Simulation summary

HSE06 run on ZnLaRu₂Ge₂ (space group P4mm, #99) finished: near-Fermi-level density of states (DOS, window half-width ≈ 0.2 eV) = 0.294 states/eV per atom
HSE06 run on HfNiSi2 (space group P4/nmm) finished: near-Fermi-level density of states (DOS, window half-width ≈ 0.2 eV) = 0.394 states/eV per atom, Hill-averaged shear modulus GH = 91.41 GPa, VRH-averaged elastic modulus E = 226.9 GPa, C11 = 248.2 GPa, C12 = 93.66 GPa, C13 = 106.7 GPa
r2SCAN run on WNb3C3 (space group R3m) finished: calculated density = 9.759 g/cm3, mean nearest-neighbour distance = 2.177 Å, unit-cell parameter a = 3.111 Å, unit cell dimension c = 30.37 Å, average distance from the W site to its 3 nearest neighbors = 2.092 Å
r2SCAN run on LaNi₂Ga₂ (space group I4/mmm, #139) finished: formation energy from the elements = -0.55 eV/atom
revTPSS run on GaAl₃Sb₃As (space group Pmm2, #25), biaxial ε∥ = +1.5%, (100) plane finished: average volume per atom = 28.3 Å³ per atom
DD-r2SCANH run on Sc₂Se₂O₆ClF (space group Pm, #6) finished: calculated E_gap = 7.14 eV
r2SCAN+D3(BJ)-ATM run on InGa₂BSb₃P (space group Cm, #8), biaxial ε∥ = +1%, (010) plane finished: average volume per atom = 25.3 Å³ per atom
PBEsol+U+SOC run on SrCaPt₂Ge₆ (space group Amm2, #38), lattice parameters set to BaSrPt₂Ge₆ values finished: near-Fermi-level density of states (DOS, window half-width ≈ 0.2 eV) = 0.317 states/eV per atom
CAM-B3LYP run on BaSr₂CoSi₂O₈ (space group P-3m1, #164) finished: net magnetic moment μ = 0.21 μB/atom
PBEsol run on Ca2CN2I2 (space group C2/m) finished: average volume per atom = 25.2 Å³ per atom
HSE06 run on V2WIn (space group P4/mmm) finished: Hill-averaged shear modulus GH = 83.83 GPa, VRH-averaged elastic modulus E = 213.8 GPa, C11 = 226.3 GPa, C12 = 145.8 GPa, C13 = 107.2 GPa, C33 = 255.2 GPa
LDA run on NaMgAs (space group F-43m) finished: average volume per atom = 21.9 Å³ per atom; vs experimental value: NaMgAs (P4/nmm): volume = 23.26 Å³/atom (diffraction)
LDA run on Cr3Si-type Nb₃Sb, at 4 gigapascals finished: average volume per atom = 17.3 Å³ per atom; vs experimental value: Nb3Sb (Pm-3n) at ambient pressure: volume = 18.24 Å³/atom (diffraction)
rSCAN run on chlorargyrite (AgCl), uniaxial [111] strain of -0.8% finished: calculated E_gap = 1.38 eV; vs experimental value: unstrained AgCl (Fm-3m): band gap = 3.25 eV (4.2 K, optical absorption)
HISS+SOC run on HfTiWPd (space group P4mm, #99) finished: calculated E_gap = 0.00 eV
HSE06 run on RbO₂F₂ (space group C2/m, #12) (remark: without LO-TO splitting) finished: top zone-centre optical mode = 1783 cm-1
r2SCAN run on WPd₂ (space group Immm, #71) finished: average volume per atom = 14.8 Å³ per atom
rMS-RPBEl run on ZrTe₂ (space group P6₃mc, #186) finished: near-Fermi-level density of states (DOS, window half-width ≈ 0.2 eV) = 0.302 states/eV per atom
PET-OMat-S (machine-learned potential) run on MgCdSnS₃ (space group P3m1, #156) finished: formation energy from the elements = -0.75 eV/atom
r2SCANh run on CsAgO₂ (space group C2/c, #15), lattice parameters set to RbAgO₂ values finished: calculated E_gap = 2.40 eV
BLYP run on SrPd₂As₂ (space group I4/mmm, #139) finished: near-Fermi-level density of states (DOS, window half-width ≈ 0.2 eV) = 0.444 states/eV per atom
PBEsol run on CsKRb₂Te₂ (space group P-3m1, #164) finished: incompressibility = 14 GPa
r2SCAN run on B₃AlP₂As₂ (space group R3m, #160) finished: near-Fermi-level density of states (DOS, window half-width ≈ 0.2 eV) = 0.112 states/eV per atom
r2SCAN run on KSnBr₃ (space group R3c, #161) finished: orientationally averaged effective hole mass (harmonic average) = 0.497 m0, Hill-averaged shear modulus GH = 2.53 GPa, VRH-averaged elastic modulus E = 6.76 GPa, C11 = 11.74 GPa, C12 = 7.39 GPa, C13 = 4.97 GPa